According to DFT-PBEsol, the (101) surface of tetragonal NaGaTe₂ in I4/mcm, tetragonal (15.5 Å thick film) has an IP of 4.89 eV.
According to PBE0@PBE, a 2D sheet of ordered Al$_{0.25}$In$_{0.75}$Se in P1 (N = 4 layers) (remark: doubtful) has an IP of 6.12 eV.
According to DFT-PBE, the (010) surface plane of AlB$_{2}$N$_{3}$ in Cm (5.3 Å thick) has an IP of 5.22 eV.
According to HSE03, the (110) surface plane of ordered PbS$_{0.5}$Se$_{0.5}$ in P4/mmm (8.9 Å thick) has an IP of 4.43 eV.
According to HSEsol, the (11-20) surface plane of ordered Ga$_{0.5}$Al$_{0.5}$Sb in R3m (8.7 Å thick) has an IP of 5.13 eV.
At the DFT (r2SCAN) level, the (100) surface plane of MgBi$_{2}$O$_{6}$ in P4$_{2}$/mnm (4.9 Å thick) shows an IP of 8.13 eV.
According to DFT (LDA), the (11-20) surface plane of ordered Ga$_{0.5}$Al$_{0.5}$P in P3m1 (11.5 Å thick) has an IP of 5.72 eV.
According to DFT (LDA), a 2D sheet of WMoS$_{2}$Te$_{2}$ in Cm (number of layers: 1) has an IP of 5.32 eV.
At the HSE06@PBE level, the (110) surface plane of anatase-type zirconium(IV) oxide (5.7 Å thick) shows an IP of 7.92 eV.
According to DFT (r2SCAN), the (010) surface plane of orthorhombic magnesium silicon nitride (12.9 Å thick) has an IP of 5.71 eV.
According to PW91, a 2D sheet of gallium monosulfide has an IP of 6.12 eV.
At the PBE+D3 level, the (001) surface plane of silver diphosphide in P2$_{1}$/c (10.9 Å thick) shows an IP of 5.23 eV.
According to HSE06@PBE, a 2D sheet of delta-gallium monoselenide (N = 3 layers) has an IP of 5.66 eV. Measurements on GaSe (P-6m2) find an ionisation energy of 5.4 eV (ultraviolet photoemission in ultrahigh vacuum).
At the DFT-PBE level, a 2D sheet of boron monoarsenide in Fmm2 (N = 2 layers) (remark: doubtful: the cell's symmetry or starting geometry may have kept it from a lower structure) shows an IP of 4.78 eV.
At the revPBE level, the (110) surface plane of zinc-blende boron monophosphide (9.6 Å thick) shows an IP of 5.53 eV.
At the PBE+D3(BJ) level, the (11-20) surface plane of Cd$_{2}$AsCl in P3m1 (9.0 Å thick) shows an IP of 5.12 eV.
According to DFT-PBEsol, the (100) surface plane of titanium(IV) oxide(B) (17.5 Å thick) (remark: doubtful: a label or description may not fit the structure that was computed) has an IP of 6.09 eV. In the lab, TiO2 (phase not stated) shows an ionisation energy of 7.3 eV.
According to HSEsol, a sheet of BiSb3Te6 in Pm (2 layers) has an IP of 5.01 eV.
According to HSE06@PBE, the (010) surface plane of CdHgZnS$_{3}$ in Cm (6.1 Å thick) has an IP of 6.55 eV.
At the DFT-PBEsol level, the (11-20) surface plane of H$_{2}$Cd$_{2}$O$_{2}$BrCl in P3m1 (7.4 Å thick) shows an IP of 7.07 eV.
At the DFT-PBE level, the (11-20) surface plane of RbScO$_{2}$ in R-3m (9.6 Å thick) shows an IP of 3.40 eV.
According to hybrid DFT (HSE06), a 2D sheet of TiIrBr$_{6}$ in C2 (number of layers: 1) has an IP of 6.68 eV.
At the DFT (LDA) level, a 2D sheet of ordered W$_{0.5}$Mo$_{0.5}$S$_{2}$ in Cm (N = 2 layers) (remark: doubtful) shows an IP of 5.59 eV.
According to PBE+D3(BJ), a 2D sheet of Zn$_{2}$PBr in R3m (N = 2 layers) (remark: doubtful) has an IP of 4.11 eV.